Computed values

rhombohedral ordered W₀.₅Mo₀.₅S₂ [R3m, no. 160], uniaxial [11̄00] strain of +3% by PBE+D3(BJ) → calculated Eg (direct) 1.419 eV; vs lab value: unstrained W0.5Mo0.5S2 (alloy, P63/mmc): smallest direct gap 1.85 eV (photoluminescence)
hexagonal C₅Mo₂TaW₂ [P6̄m2, no. 187], P6̄m2-ordered, unlike-pair fraction 7% by revPBE (remark: doubtful: it includes the strain energy of another functional's geometry) → ΔHf -0.20 eV per atom
filled skutterudite LaOs4P12 [Im-3] by GGA-PBE → volumetric mass density 7.831 g/cm³, nearest-neighbor distance averaged over all atoms 2.385 Å, lattice constant a 8.139 Å, ⟨d⟩ from the P site to its 4 NNs 2.355 Å; vs lab value: a = 8.084 Å (powder)
orthorhombic B₃GaN₂P₂ [Pmm2, no. 25] by HSE06@PBE → calculated Eg (direct) 1.369 eV